compound, space group, system, theory, atomic volume [Å³/atom], observed
SnPdTe2S2, P2/m, -, r2SCAN, 25, -
GeSi3O8, P2/m, -1.6% uniaxial strain along [100], PBEsol, 8, -
WMoSe3Te, P3m1, -, PBE+D3(BJ), 21, -
Nb3AsP2, Cc, -, optB88-vdW, 17, -
TaTi2Co8Ni, Pmm2, -, PBE, 12, -
Ge7Si, P3m1, +1% isotropic strain within the (0001) plane, PBEsol, 23, -
CoCu, Cm, -, EAM (force field), 11, -
CrFe3O6, R3, -, PET-OMat-S (machine-learned potential), 11, -
K2PbCuCl6, Fm-3m, -, PBEsol, 27, -
Hf3Mo3C2N4, P3m1, +1.5% biaxial strain in the (11-20) plane, LDA, 11, -
PbCdSe2, P4/mmm, pressurized to 1.5 GPa, MACE-MPA-0 (machine-learned potential), 26, -
epsilon-titanium dihydride, -, -0.8% isotropic strain within the (001) plane, PET-OMAD-S (machine-learned potential), 7, unstrained TiH2 (I4/mmm): volume 7.25 Å³/atom (diffraction)